First-principles data

orthorhombic TiCo<sub>2</sub>CuAl<sub>2</sub> [Amm2, No. 38] | PBEsol | cell volume per atom: 12 Å^3/atom
rhombohedral IrCoNi<sub>2</sub>Si<sub>8</sub> [R-3m, No. 166], 6 GPa | SevenNet-l3i5 (machine-learned potential) | cell volume per atom: 13 Å^3/atom
trigonal VSn<sub>2</sub>PtS<sub>8</sub> [P-3m1, No. 164] | rev-vdW-DF2 | cell volume per atom: 21 Å^3/atom
tetragonal RbKMgSnTe<sub>4</sub> [P4<sub>2</sub>22, No. 93] | HSE06 | cell volume per atom: 35 Å^3/atom
rhombohedral In<sub>4</sub>C<sub>3</sub> [R-3m, No. 166], uniaxial [11-20] strain of +4.5% | PET-MAD-S 1.6 (machine-learned potential) | cell volume per atom: 17 Å^3/atom
monoclinic Ag<sub>2</sub>HgSiSSe<sub>3</sub> [Cm, No. 8] | HSE06 | cell volume per atom: 25 Å^3/atom
rhombohedral Ru<sub>2</sub>Ge<sub>3</sub> [R-3c, No. 167], (10-10) biaxial strain, ε = -0.5% | MACE-MPA-0 (machine-learned potential) | cell volume per atom: 17 Å^3/atom [experiment: unstrained Ru2Ge3 (Pbcn): volume = 14.68 Å³/atom (diffraction)]
tetragonal La<sub>5</sub>CSe<sub>4</sub> [I4, No. 79] | PBEsol | cell volume per atom: 26 Å^3/atom